Simulation summary

At the DFT-HSE06 level, Tl3VS4 [I-43m] shows a cell volume per atom of 28 Å³ per atom. When Tl3VS4 (I-43m) is measured, the volume is 26.41 Å³/atom (diffraction). According to DFT-PBEsol, monoclinic NbTaCa2O7 [No. 8] has a vL (polycrystal) of 5.494 km/s, a polycrystalline shear wave velocity of 2.623 km/s and an elastic-constant Debye temperature TD of 349.7 K. At the PET-OMat-S (machine-learned potential) level, orthorhombic SnSiO4 [No. 65] ([001] axis strained uniaxially by +2%) shows a κl,avg (300 K) of 15.10 W/m·K and a direction-averaged lattice contribution to the thermal conductivity at 300 K with every element isotopically pure of 15.54 W/m·K. According to DFT-r2SCAN, monoclinic CaPN [No. 11] has a cell volume per atom of 17 Å³ per atom.